H₂NaO₂Rb in Pm, monoclinic
functional: PBE
average electron effective mass: 0.53 m0

ScBN2 in Pna21, at 5 GPa
functional: PBE
enthalpy with the P3m1 phase taken as zero: -482.2 meV atom⁻¹

fcc Ni
functional: SevenNet-l3i5 (machine-learned potential)
isotropic aggregate VP: 6.066 km/s
polycrystalline shear wave velocity: 3.090 km/s
Debye temperature ΘD from the average sound velocity: 465.9 K
experimental value: longitudinal speed of sound 5.6 km/s (approximate), transverse speed of sound 2990 m/s, Debye temperature 450 K (face-centered cubic, calorimetric, low-temperature specific heat)

AlO₃Y in Imma, orthorhombic, at a pressure of 9 GPa
functional: PBE0@PBE
calculated VBM–CBM gap: 7.1 eV

BaSrTi2O6 in R3m, +1% biaxial strain in the (0001) plane
functional: GW (G0W0 from PBE)
calculated VBM–CBM gap: 3.6 eV
experimental value: Ba0.5Sr0.5TiO3 (alloy, Pm-3m): optical gap 3.05 eV (film, spin-coated at 5500 rpm on Si(100), annealed 850 C, reflectance Tauc plot)

D022-Ga₃Ti
functional: PBE
ρλ perpendicular to the c-axis: 14.17 10⁻¹⁶ Ω m²
ρ0λ along c: 15.65 10⁻¹⁶ Ω m²

Cu₂Ni in I4/mmm, tetragonal
functional: LDA
remark: doubtful
N(E) within ~0.2 eV of EF: 0.602 states/eV per atom

LiAsSe2 in C2/m, started as P-1
functional: PBE+D3
total energy with respect to the C2/m structure: 0.00 meV atom⁻¹

Al₃Ba₂LaO₉ in P3̄m1, trigonal, in the unit cell of Ba₂LaFe₃O₉
functional: LDA
average nearest-neighbor distance: 2.068 Å
mean Al-site bond distance (CN = 6): 1.916 Å

O₂PbSTi in P4/mmm, tetragonal
functional: PBE
density: 6.742 g/cc
average nearest-neighbor distance: 2.251 Å
unit-cell parameter a: 3.969 Å
c: 4.988 Å
mean Ti-site bond distance (CN = 4): 1.985 Å

Li₇Mg in P6̄m2, hexagonal, under biaxial strain of +1.6% in the (0001) plane
functional: LDA
remark: doubtful: the k-mesh, or the interpolation on it, may be too coarse
average volume per atom: 19 Å^3/atom

Ruddlesden-Popper Sr2ZrO4 in I4/mmm
functional: MS2
hole effective mass mh* harmonically averaged over directions: 1.481 m0